{"compound": "As3Sr2Zn2", "space_group": "C2/m, no. 12", "method": "r2SCAN", "energy of formation [eV/atom]": -0.95}
{"compound": "Au3Y", "space_group": "P6_3/mmc, no. 194", "method": "PBE", "energy of formation [eV/atom]": -0.69}
{"compound": "CdCeF6", "space_group": "P4_2/m, no. 84", "method": "r2SCAN+rVV10", "energy of formation [eV/atom]": -3.44}
{"compound": "FeNiSi2", "space_group": "P21", "method": "r2SCAN", "energy of formation [eV/atom]": -0.38}
{"compound": "Al4NiY", "space_group": "Cmcm, no. 63", "method": "r2SCAN", "energy of formation [eV/atom]": -0.58, "expt.": "formation enthalpy -327 kJ/mol (high-temperature direct synthesis calorimetry)"}
{"compound": "Au5Ba", "space_group": "P6/mmm, no. 191", "method": "r2SCAN", "energy of formation [eV/atom]": -0.49}
{"compound": "Ir4La3Si3", "space_group": "Cmcm, no. 63", "method": "PBE", "energy of formation [eV/atom]": -0.93}
{"compound": "GeSiF8", "space_group": "I41/a", "method": "r2SCAN+D4", "energy of formation [eV/atom]": -2.97}
{"compound": "Ruddlesden-Popper Cr2O7Sr3", "method": "r2SCAN+U", "energy of formation [eV/atom]": -2.73}
{"compound": "BS2Tl", "space_group": "C2/c, no. 15", "system": "ISPIN = 1", "method": "PBE", "energy of formation [eV/atom]": -0.43}
{"compound": "ordered Ge0.5Si0.5O2", "space_group": "P3_121, no. 152", "method": "PBE", "energy of formation [eV/atom]": -2.17}
{"compound": "CsAu3S2", "space_group": "P63/mmc", "method": "HSEsol", "energy of formation [eV/atom]": -0.48}